{"formula": "indium monofluoride", "sg": "#129", "xc": "r2SCAN meta-GGA", "cell volume per atom [Å3/atom]": 19.9}
{"formula": "Zr3Fe3BeSi2", "sg": "#189", "xc": "r2SCAN meta-GGA", "cell volume per atom [Å3/atom]": 15.2}
{"formula": "Nb6Mn6Si4BAs", "sg": "#189", "xc": "r2SCAN meta-GGA", "cell volume per atom [Å3/atom]": 14.1}
{"formula": "MnNi4Al6", "sg": "#71", "xc": "GGA-PBEsol", "cell volume per atom [Å3/atom]": 12.6}
{"formula": "HgF2", "sg": "Cmce", "xc": "r2SCAN meta-GGA", "cell volume per atom [Å3/atom]": 15.3, "experimental value": "HgF2 (Fm-3m): volume = 14.17 Å³/atom (diffraction)"}
{"formula": "GaV3Mo16S32", "sg": "#215", "xc": "r2SCAN meta-GGA", "cell volume per atom [Å3/atom]": 18.2}
{"formula": "LaYIrO5", "sg": "#12", "xc": "r2SCAN meta-GGA", "cell volume per atom [Å3/atom]": 14.4}
{"formula": "Cr2Zn", "sg": "P-3m1", "xc": "r2SCAN meta-GGA", "cell volume per atom [Å3/atom]": 13.5}
{"formula": "PtSiSb2", "sg": "#31", "xc": "r2SCAN+rVV10", "cell volume per atom [Å3/atom]": 22.7}
{"formula": "KCr3O8", "sg": "#12", "xc": "r2SCAN+U", "cell volume per atom [Å3/atom]": 14.8, "experimental value": "volume = 14.89 Å³/atom (diffraction)"}
{"formula": "Ga2RuO6", "sg": "#14", "xc": "r2SCAN meta-GGA", "cell volume per atom [Å3/atom]": 11.1}
{"formula": "Mn2CdSn", "sg": "I4/mmm", "xc": "r2SCAN+rVV10", "cell volume per atom [Å3/atom]": 17.8}
{"formula": "AlSi", "sg": "#10", "xc": "r2SCAN meta-GGA", "cell volume per atom [Å3/atom]": 18.3}
{"formula": "BaCo2SnN2", "sg": "#59", "xc": "r2SCAN meta-GGA", "cell volume per atom [Å3/atom]": 19.4}
{"formula": "Mg3Pt3Te4", "sg": "#65", "case": "non-spin-polarized", "xc": "r2SCAN meta-GGA", "cell volume per atom [Å3/atom]": 26.0}
{"formula": "ZnIn2GeN4", "sg": "#33", "xc": "r2SCAN meta-GGA", "cell volume per atom [Å3/atom]": 13.5}